tetragonal CaCu2GeTe4 (space group I-42m), -2.4% (100) biaxial strain by r2SCAN -> volume per atom 30 Å^3/atom
rhombohedral zinc selenide (space group R3m) by r2SCAN (remark: without LO-TO splitting) -> highest-frequency Γ mode without LO–TO splitting 243 1/cm [expt.: ZnSe (zinc blende, F-43m): highest zone-centre phonon = 205 cm⁻¹ (powder, 300 K, Raman scattering)]
rhombohedral GaV2C (space group R3m) by r2SCAN -> basal-plane resistivity due to electron-phonon scattering at 300 K 14.40 micro-ohm cm, phonon-limited electrical resistivity ρc at 300 K 67.41 micro-ohm cm, total EPC strength λ 0.295, electronic mean free path ℓ at 300 K 6.728 nm
orthorhombic Zr2SrBaO6 (space group Imm2) by HSE06 -> mass per unit volume 5.852 g/cc, mean NN distance 2.198 Å, lattice parameter along the a axis 5.875 Å, cell parameter along the b axis 8.266 Å, lattice parameter c 5.883 Å, ⟨dNN⟩ (Zr site, 6-fold coordination) 2.096 Å
monoclinic La3Ca3As2PS3 (space group Cm) by HSE06 -> highest zone-center phonon frequency of the computed cell 252.7 1/cm, CaLaAsS–CaLaPS mixing energy (R3m endmembers as reference) 1.015 meV/atom
monoclinic W2STeSe2 (space group Cm) by r2SCAN+rVV10 -> volume per atom 21 Å^3/atom
rhombohedral SnMgPAs (space group R3m) by MACE-MPA-0 (machine-learned potential) -> lowest optical phonon frequency at Γ (imaginary shown as negative) 74.27 1/cm
trigonal HfSc2N3 (space group P-3m1) by mTASK -> average DOS within approximately ±0.2 eV of the Fermi level 0.156 states/eV per atom
tetragonal NiPd3Mn4 (space group P4/mmm) by PBEsol -> net magnetic moment μ 2.2 Bohr magnetons per atom
Ta2O5 (space group Cmmm), started as P2/m by HSE06+BSE -> lowest direct exciton binding energy 0.505 eV, 589 nm refractive index with excitonic contributions included 2.347 [expt.: Ta2O5 (phase not stated): refractive index = 2.27 (at 488 nm)]
hexagonal Zn2K2PAs (space group P-6m2) by r2SCAN -> lattice parameter along the a axis 4.138 Å, lattice parameter c 10.20 Å, mass per unit volume 3.457 g/cc, mean NN distance 2.750 Å
tetragonal Co4Cr (space group I4/m) by PBEsol (remark: doubtful) -> calculated E_gap 0.0 eV